DFT results

r2SCAN predicts that CaCd2ZnS4 [R3m] has a calculated smallest direct gap of 1.867 eV.
CAM-B3LYP gives BTe [P-3m1] a calculated smallest direct gap of 6.290 eV.
HSE06 gives CaGaInS4 [P4/nbm] a calculated smallest direct gap of 3.506 eV.
Measurements on SnS2 (CdI2 type, P-3m1) find a smallest direct gap of 2.88 eV (single crystal, forbidden direct transitions, optical absorption). DD-r²SCANH gives 4H-tin(IV) sulfide [P63mc] a calculated smallest direct gap of 2.621 eV.
HSE06+D3 gives YHBrI [P63mc] (under an applied pressure of 2 GPa) a calculated smallest direct gap of 4.233 eV.
LDA gives Mo2WSe6 [Cm] a calculated smallest direct gap of 1.186 eV.
PBEsol gives Li2CaMgBr4Cl2 [P1] (uniaxial ε_[010] = +2%, ε_⊥ = 0) a calculated smallest direct gap of 4.492 eV.
SCAN+rVV10 gives SrMgCdN2 [I4mm] (remark: doubtful: the gap is so narrow that the bands may be crossed or inverted) a calculated smallest direct gap of 0.224 eV.
Measurements on unstrained NaSbSe2 (Fm-3m) find a band gap of 1.3 eV (298 K, approximate). Hartree-Fock gives NaSbSe2 [R-3m] ((11-20) biaxial strain, ε = +0.75%) a calculated smallest direct gap of 6.192 eV.
GW (G0W0 from r²SCAN) gives WMo3SSe7 [P3m1] (at 4.5 GPa) a calculated smallest direct gap of 1.445 eV.
Experimentally, MgTe (F-43m) has a band gap of 3.5 eV (quoted in the Experimental column of Table 1). HSE06 gives magnesium telluride [P3m1] a calculated smallest direct gap of 3.299 eV.
r²SCAN+rVV10 gives In3Ga2P4As [Imm2] (ε_biax = -1.5% in the (001) plane, all other strains zero) a calculated smallest direct gap of 1.154 eV.
TASK predicts that HfSn2GeO8 [Immm] has a calculated smallest direct gap of 3.175 eV.
TASK predicts that BaBi2Al2O7 [R32] (+0.75% biaxial strain in the (0001) plane) has a calculated smallest direct gap of 5.043 eV.
GW (G0W0 from PBEsol) predicts that B3As2Sb [I-4m2] ((001) biaxial strain, ε = +2%) has a calculated smallest direct gap of 1.164 eV.
HSE06 gives Sr2ScPO6 [Fm-3m] a calculated smallest direct gap of 5.639 eV.